Simulation summary

Formula	Symmetry	Case	Functional	Remark	Result	observed
infinite-layer LaNiO<sub>2</sub>	-	-2.4% (001) biaxial strain	hybrid DFT (HSE06)	doubtful	energy relative to the unstrained cell 19.43 meV/atom; mean in-plane stress, positive in tension -10.05 GPa	-
MgZn<sub>2</sub>In<sub>2</sub>Se<sub>6</sub>	P1	+2% (100) biaxial strain, out-of-plane dimension fixed	MACE-MPA-0 (machine-learned potential)	-	energy relative to the unstrained cell 5.311 meV/atom; mean in-plane stress, positive in tension 1.466 GPa	-
Ti2WAl3	R-3m	-	DFT (PBEsol)	-	volume 16 Å³/atom	-
BaSr<sub>2</sub>BPO<sub>3</sub>	P6<sub>3</sub>mc	-	MS-PBEl	-	energy of mixing from Sr3BPO3 and Ba3BPO3 in the P63/mmc structure -3.690 meV/atom	-
RaCd<sub>2</sub>P<sub>2</sub>	P-3m1	-	hybrid DFT (HSE06)	-	formation energy -0.6 eV/atom	-
Ag<sub>3</sub>BiSe<sub>4</sub>	P-43m	-	MS2	-	formation energy 0.0 eV/atom	-
MnFeAuC	P2/m	-	DFT (r2SCAN)	-	density 11.20 g/cm³; mean distance to the nearest neighbour 2.150 Å; lattice constant a 5.040 Å; lattice constant b 2.909 Å; lattice constant c 6.673 Å; β of the conventional cell 104.3 °	-
Rb<sub>2</sub>SeCl<sub>4</sub>IBr	I4mm	-1.2% (110) biaxial strain	hybrid DFT (HSE06)	-	theoretical band gap 2.3 eV	-
CaMgAu<sub>2</sub>	P4/mmm	-	DFT-LDA	-	formation energy -0.7 eV/atom	-
LiO	P42/mnm	-1.6% uniaxial strain along [100]	AM05	-	volume 10 Å³/atom	unstrained LiO (P63/mmc): volume 8.47 Å³/atom (diffraction)
CsRbPdCl4	Pmmm	-	DFT (r2SCAN)	doubtful	electron effective mass 1.45 m_e	-
strontium tin oxide	R-3c	-	DFT (r2SCAN)	-	static dielectric constant 21	SrSnO3 (perovskite, Pnma): static permittivity 18 (ceramic, 293 K, at 1 MHz)
SrSi<sub>4</sub>O<sub>9</sub>	C2	-	DFT (PBEsol)	-	static dielectric constant 9	-
CaBe<sub>5</sub>P<sub>4</sub>	P-3m1	-	PET-OMat-S (machine-learned potential)	without LO-TO splitting	highest zone-center phonon 546 cm-1	-
Ba<sub>3</sub>Sr<sub>3</sub>Se<sub>2</sub>Te<sub>4</sub>	C2	-	DFT (r2SCAN)	-	formation energy -2.2 eV/atom	-
TaNbPd4	Pmmm	-	DFT-LDA	-	density of states within about 0.2 eV of the Fermi level 0.632 states/eV per atom	-
PtRhB2	I-4m2	at 4.5 GPa	DFT (PBEsol)	without LO-TO splitting	highest zone-center phonon 835 cm-1	-
V<sub>6</sub>Sn<sub>2</sub>O	Fm-3m	-	DFT (r2SCAN)	-	formation energy -0.5 eV/atom	-
Hf<sub>2</sub>WPd	P4/mmm	-	BEEF-vdW	-	elastic constant C13 119.2 GPa; elastic constant C33 212.5 GPa; elastic constant C44 68.43 GPa; Poisson's ratio (Hill average) 0.330; longitudinal speed of sound in a polycrystal 4.066 km/s; transverse speed of sound in a polycrystal 2.050 km/s	-
La2NiGe3	Pmm2	-	PET-OMat-S (machine-learned potential)	-	bulk modulus 77 GPa	-
MgNiO<sub>2</sub>	I4<sub>1</sub>/amd	+2% (001) biaxial strain	DFT (PBEsol)	not the ground state	density of states within about 0.2 eV of the Fermi level 0.276 states/eV per atom; spin polarisation near the Fermi level -10.34 %; largest spin moment on one atom 1.448 μB; energy relative to the unstrained cell 7.256 meV/atom; mean in-plane stress, positive in tension 6.103 GPa	-
InGaV<sub>2</sub>O<sub>8</sub>	C2/m	-	DFT (PBEsol)	-	elastic Debye temperature 470.8 K	-
Th2As2Se	P-3m1	-	SevenNet-0 (machine-learned potential)	-	elastic constant C44 20.71 GPa; Poisson's ratio (Hill average) 0.419; longitudinal speed of sound in a polycrystal 3.554 km/s; transverse speed of sound in a polycrystal 1.328 km/s; elastic Debye temperature 148.5 K	-
caesium calcium iodide	Cmcm	-	DFT (r2SCAN)	-	volume 45 Å³/atom	-